Calculated properties

Q: What does r²SCAN give for Li2AgIrCl8 (P-1)?
A: The average volume per atom is 22.9 Å3/atom.

Q: What does r²SCAN give for Be2InO2(PO4) (C2/c)?
A: The average volume per atom is 11.2 Å3/atom.

Task: estimate the r²SCAN+rVV10 result for SrAc2Se4 (I-42d).
Answer: average volume per atom 29.0 Å3/atom

Task: estimate the r²SCAN result for CsCl-type LaMg.
Answer: average volume per atom 31.5 Å3/atom
In the lab, it shows a volume of 31.29 Å³/atom (diffraction).

Task: estimate the r²SCAN result for LaFeCoP2 (I-4m2).
Answer: average volume per atom 15.8 Å3/atom

Task: estimate the r²SCAN+rVV10 result for Hg2BrF2 (P-1).
Answer: average volume per atom 20.2 Å3/atom

Task: estimate the r²SCAN result for SrMg2Pd2Sn2 (R-3m).
Answer: average volume per atom 22.9 Å3/atom

Task: estimate the r²SCAN+rVV10 result for K2ErTmTe4 (P2/m).
Answer: average volume per atom 34.1 Å3/atom

Task: estimate the r²SCAN+rVV10 result for K2OsI2Cl4 (C2/m).
Answer: average volume per atom 29.9 Å3/atom

Q: What does r²SCAN+rVV10 give for La4GeBi2Se (P2/m)?
A: The average volume per atom is 32.8 Å3/atom.

Task: estimate the r²SCAN result for KTl2Np3O12 (R-3m).
Answer: average volume per atom 17.4 Å3/atom

Q: What does r²SCAN+rVV10 give for SrInSnBi (Pmmm)?
A: The average volume per atom is 29.3 Å3/atom.